When trigonal Ta<sub>2</sub>TiSiC<sub>4</sub> [No. 156] is calculated with LDA, the mean density of states in a window of roughly ±0.2 eV centred on E<sub>F</sub> is 0.286 states/eV per atom.
We ran r2SCAN+rVV10 on Mo2S3Se [Pm] and found that its formation energy per atom is -0.8 eV per atom.
We ran rVV10 on trigonal ZrTaS<sub>3</sub>Te [No. 156] (on the lattice of TaMoS3Te) (remark: doubtful) and found that its mean density of states in a window of roughly ±0.2 eV centred on E<sub>F</sub> is 0.926 states/eV per atom.
As measured, CuAlS2 (I-42d) has a volume of 18.38 Å³/atom (diffraction). We ran PBE0 on CuAlS2 [C2] and found that its mean atomic volume is 21 Å^3/atom.
We ran MS0 on trigonal Cu<sub>2</sub>InPd<sub>3</sub> [No. 164] (remark: doubtful: it includes the strain energy of another functional's geometry) and found that its formation energy per atom is -0.1 eV per atom.
We ran rev-vdW-DF2 on SrAu2Ge2 [I4/mmm] and found that its mean density of states in a window of roughly ±0.2 eV centred on E<sub>F</sub> is 0.490 states/eV per atom.
We ran r2SCAN on tetragonal Mn<sub>2</sub>BaPAs [No. 107] and found that its net spin moment is 0.9 Bohr magnetons per atom.
In experiments on La4Se3O4 (Amm2), a = 8.59, b = 4.101, c = 13.232 Å (diffraction, on the paper's own axes). In experiments on unstrained La4Se3O4 (Amm2), the density is 6.19 g/cm³ (single crystal, directly measured density). We ran r2SCAN on La4Se3O4 [Amm2] (-2.4% biaxial strain in the (010) plane) and found that its lattice parameter a is 8.347 Å, its b lattice parameter is 4.175 Å, its c lattice constant is 12.94 Å, its theoretical density is 6.310 g/cm³, its average nearest-neighbor distance is 2.449 Å and its smallest first-neighbour distance of oxygen is 2.349 Å.